Simulation summary

When WNbMo3 (R3m) is calculated with OFR2, the calculated bandgap energy is 0.00 eV. When orthorhombic tungsten indium oxide WInO4 (Cmmm) (+1% (001) biaxial strain) is calculated with LDA, the calculated bandgap energy is 0.00 eV. When GaIn3As4 (Pmn21) is calculated with GGA-PBEsol, the calculated bandgap energy is 0.00 eV. As measured, In0.75Ga0.25As (alloy, F-43m) has a band gap of 0.57 eV (12 K, band-to-band photoluminescence peak). We ran HISS+SOC on orthorhombic Ga5BAs6 (Pmm2) and found that its calculated bandgap energy is 1.61 eV. We ran r²SCAN on orthorhombic Ba2PtAu intermetallic (Amm2) (cell parameters taken from Ca2PtAu) and found that its calculated bandgap energy is 0.00 eV. We ran HSE06 on orthorhombic Ir5Tl intermetallic (Cmmm) (cell parameters taken from Pt5Tl) and found that its calculated bandgap energy is 0.00 eV. We ran HLE17 on fluorite-type SrF2 and found that its calculated bandgap energy is 8.94 eV. We ran rMS-RPBEl on cubic ordered Sc0.75Al0.25N (Pm-3m) (+1.5% (001) biaxial strain) and found that its calculated bandgap energy is 0.68 eV. We ran M05 on trigonal K3HCl2 (P-3m1) (under uniaxial strain of +1.5% in the [11-20] direction, other dimensions fixed) and found that its calculated bandgap energy is 5.52 eV. When PbCdSSe (P3m1) (on the lattice of PbHgSSe) is calculated with r²SCAN, the calculated bandgap energy is 1.68 eV. We ran HSE06 on orthorhombic lanthanum zinc aluminum silicide LaZnAl2Si (Fmm2) and found that its calculated bandgap energy is 0.00 eV. When Sc2FeCuCo4C2 (I4/mmm) (at 8 GPa) is calculated with AM05, the calculated bandgap energy is 0.00 eV. We ran PBEsol0 on trigonal BaMg2SbBi (P3m1) (cell parameters taken from SrMg2SbBi) and found that its calculated bandgap energy is 1.80 eV. When NaZnAs (P-6m2) is calculated with r²SCAN, the calculated bandgap energy is 0.65 eV. When Sr2AuP (R3m) is calculated with HSE06, the calculated bandgap energy is 0.92 eV. When tetragonal lead silver oxide PbAgO2 (P4/mmm) is calculated with HSE06, the calculated bandgap energy is 0.00 eV.